First-principles data

[SevenNet-l3i5 (machine-learned potential)] V2WCN2 [Pm, monoclinic]: mean atomic volume = 10.1 Å³/atom
[DFT (PBEsol)] YSc2InN4 [Cmme, orthorhombic]: mean atomic volume = 12.3 Å³/atom
[DFT (PBEsol)] Cs2CoSiO4 [Cmc21, orthorhombic], spins ferromagnetic: mean atomic volume = 18.0 Å³/atom [observed: Cs2CoSiO4 (Cmc21): volume 18.46 Å³/atom (diffraction)]
[SevenNet-0 (machine-learned potential)] Fe4N [Pm-3m, cubic], +1% uniaxial strain along [001]: mean atomic volume = 10.1 Å³/atom [observed: unstrained Fe4N (P-43m): volume 10.89 Å³/atom (diffraction)]
[rigid-ion Morse (force field)] Sr2ZrTiO6 [Pmm2, orthorhombic] (remark: doubtful): mean atomic volume = 13.3 Å³/atom
[MACE-MPA-0 (machine-learned potential)] B19 TiPt [Pmma, orthorhombic]: mean atomic volume = 15.6 Å³/atom [observed: TiPt (Pm-3m): volume 16.26 Å³/atom (diffraction)]
[DFT (PBEsol)] Rb2O6IBr [R3m, rhombohedral], +1% biaxial strain in the (10-10) plane: mean atomic volume = 18.3 Å³/atom
[PBE+D3] Hg2SeTe [R3m]: mean atomic volume = 32.5 Å³/atom
[PW91] InN: mean atomic volume = 16.1 Å³/atom [observed: volume 15.39 Å³/atom (diffraction)]
[DFT (PBEsol)] gamma-Mg2GeO4: mean atomic volume = 10.1 Å³/atom [observed: volume 10.01 Å³/atom (diffraction)]
[r2SCAN meta-GGA] delta-MoN [P63mc]: mean atomic volume = 10.0 Å³/atom [observed: volume 10.01 Å³/atom (diffraction)]
[r2SCAN meta-GGA] TaVCN [Pmm2, orthorhombic], -1.5% uniaxial strain along [100]: mean atomic volume = 9.9 Å³/atom
[DFT (PBEsol)] Na2SrV4O12 [P4/nbm, tetragonal]: mean atomic volume = 14.6 Å³/atom [observed: volume 14.77 Å³/atom (diffraction)]
[r2SCAN meta-GGA] LaPb2 [P6/mmm, hexagonal]: mean atomic volume = 31.8 Å³/atom
[PET-OMat-S (machine-learned potential)] CaNi4S8 [R-3m] (remark: not the ground state): mean atomic volume = 20.0 Å³/atom
[PET-OMAD-S (machine-learned potential)] ordered InP0.25Sb0.75 [P3m1, trigonal], -0.8% biaxial strain in the (0001) plane: mean atomic volume = 31.8 Å³/atom
[GFN1-xTB (tight binding)] R8 Ge, +0.8% biaxial strain in the (0001) plane: mean atomic volume = 22.6 Å³/atom [observed: unstrained Ge (Fd-3m): volume 22.64 Å³/atom (298 K, diffraction)]
[MACE-MPA-0 (machine-learned potential)] RbTlBi2O4 [C2, monoclinic], -2% uniaxial strain along [100]: mean atomic volume = 25.1 Å³/atom
[DFT-LDA] fluorite-type HgF2, at 10 GPa: mean atomic volume = 12.7 Å³/atom [observed: HgF2 (Fm-3m) at ambient pressure: volume 14.17 Å³/atom (diffraction)]
[PET-OMAD-S (machine-learned potential)] stage-1 RbC8, -1.2% uniaxial strain along [010]: mean atomic volume = 13.1 Å³/atom
[DFT (PBE)] HgSiN2 [P3m1, trigonal], at 2.5 GPa: mean atomic volume = 12.4 Å³/atom
[r2SCAN meta-GGA] SrHg2Si2 [I4/mmm, tetragonal]: mean atomic volume = 22.9 Å³/atom
[EAM (force field)] gamma-TiCu, at 5 GPa: mean atomic volume = 14.2 Å³/atom [observed: TiCu (P4/nmm) at ambient pressure: volume 14.22 Å³/atom (diffraction)]
[AM05] CsCl-type CsI [Pm-3m]: mean atomic volume = 49.2 Å³/atom [observed: volume 47.62 Å³/atom (diffraction)]
[DFT (PBEsol)] Cd3SSeTe [P3m1, trigonal]: mean atomic volume = 28.7 Å³/atom
[PET-OMat-S (machine-learned potential)] β-HgS: mean atomic volume = 27.0 Å³/atom [observed: volume 25.05 Å³/atom (diffraction)]
[DFT (PBE)] NiAl [R-3m], started as C2/m: mean atomic volume = 12.6 Å³/atom [observed: NiAl (Pm-3m): volume 11.96 Å³/atom (diffraction)]
[PET-OMat-S (machine-learned potential)] hcp Nb [P63/mmc]: mean atomic volume = 18.9 Å³/atom [observed: Nb (Im-3m): volume 18.07 Å³/atom (diffraction)]
[SevenNet-l3i5 (machine-learned potential)] Sc3Ga2AlN6 [Cm], +1.6% biaxial strain in the (100) plane: mean atomic volume = 12.8 Å³/atom
[MACE-MPA-0 (machine-learned potential)] Pb6O [P-31c, trigonal], -3% biaxial strain in the (0001) plane: mean atomic volume = 27.2 Å³/atom
[DFT (PBE)] Ga2AlNP2 [Imm2, orthorhombic], at 20 GPa: mean atomic volume = 14.7 Å³/atom
[GFN1-xTB (tight binding)] ordered Sn0.2Ge0.8 [R3m, rhombohedral], +2.4% biaxial strain in the (010) plane: mean atomic volume = 26.5 Å³/atom